Calculations on MgGeN2 (space group R-3m) (-2% biaxial strain in the (10-10) plane) with DFT (PBEsol) yield a volume of 9.2 Å^3/atom.
Calculations on ordered AlSb₀.₇₅As₀.₂₅ (space group #166) with hybrid DFT (HSE06) yield a volume of 21.9 Å^3/atom.
With r2SCAN+D3(BJ), we obtain for InAl3N2As2 (space group Cm) a volume of 16.6 Å^3/atom.
Calculations on Au3 Hf2 Rh1 (space group #99) with DFT (PBEsol) yield a volume of 17.4 Å^3/atom.
Calculations on Ca2 I1 P1 (space group #166) with DFT (LDA) yield a volume of 27.4 Å^3/atom. When it is measured, the volume is 29.75 Å³/atom (diffraction).
With PET-MAD-S 1.6 (machine-learned potential), we obtain for Ir1 Sb1 Se1 (space group #31) a volume of 21.1 Å^3/atom.
With DFT (r2SCAN), we obtain for Al3 Pd1 Zr2 (space group #166) (+1.5% uniaxial strain parallel to [11̄00]) a volume of 17.5 Å^3/atom.
With r2SCAN+rVV10, we obtain for MgCd2O3 (space group P-3m1) a volume of 11.8 Å^3/atom.
With hybrid DFT (HSE06), we obtain for Cd1 Ga1 S1 Sb1 (space group #160) (-2.4% biaxial strain parallel to (112̄0)) a volume of 26.4 Å^3/atom.
Calculations on Pt3 S3 Se1 Te2 (space group #156) (-1.2% biaxial strain parallel to (0001)) with HSE06+D3(BJ) yield a volume of 18.7 Å^3/atom.
With Stillinger-Weber (force field), we obtain for ordered Cd₀.₈Hg₀.₂S₀.₈Te₀.₂ (space group #44) (-1% biaxial strain parallel to (001)) a volume of 26.2 Å^3/atom.
Calculations on Ni1 Ru5 (space group #187) (under 10 GPa) with r2SCAN+rVV10 yield a volume of 12.6 Å^3/atom.
Calculations on BaRuIrAs2 (space group I-4m2) with r2SCAN+SOC yield a volume of 21.6 Å^3/atom.
Calculations on RbK3Na2P2 (space group P3m1) with hybrid DFT (HSE06) yield a volume of 31.5 Å^3/atom.
Calculations on Ga2 In1 P3 Y6 (space group #12) with PET-OMat-S (machine-learned potential) yield a volume of 25.1 Å^3/atom.
Calculations on ordered Cd₀.₅Hg₀.₅S₀.₂₅Se₀.₇₅ (space group #156) with HISS+SOC yield a volume of 27.6 Å^3/atom.
With hybrid DFT (HSE06), we obtain for ordered InAs₀.₂₅P₀.₂₅Sb₀.₅ (space group #82) (-1% uniaxial strain parallel to [001]) a volume of 30.7 Å^3/atom.
Calculations on ordered Sc₀.₅In₀.₂₅Al₀.₂₅N (space group #6) with DFT (r2SCAN) yield a volume of 13.5 Å^3/atom.
Calculations on In1 Pt1 Sc1 (space group #189) with DFT (r2SCAN) yield a volume of 19.4 Å^3/atom.
Calculations on fluorite-type CoSi₂ (space group #225) (+2% biaxial strain parallel to (001)) with GFN1-xTB (tight binding) yield a volume of 13.9 Å^3/atom. As measured, unstrained CoSi2 (Fm-3m) has a volume of 12.87 Å³/atom (diffraction).
With rVV10, we obtain for Br1 O1 Sc1 (space group #59) a volume of 20.5 Å^3/atom. Experiment gives it a volume of 20.36 Å³/atom (293 K, diffraction).
With rVV10, we obtain for HfSnSe2Te2 (space group Pm) a volume of 30.5 Å^3/atom.
Calculations on H1 P1 Ti1 (space group #216) with HSE12 yield a volume of 14.1 Å^3/atom.
Calculations on S2 Zr1 (space group #166) (+1.5% biaxial strain parallel to (0001)) with vdW-DF2 yield a volume of 25.8 Å^3/atom.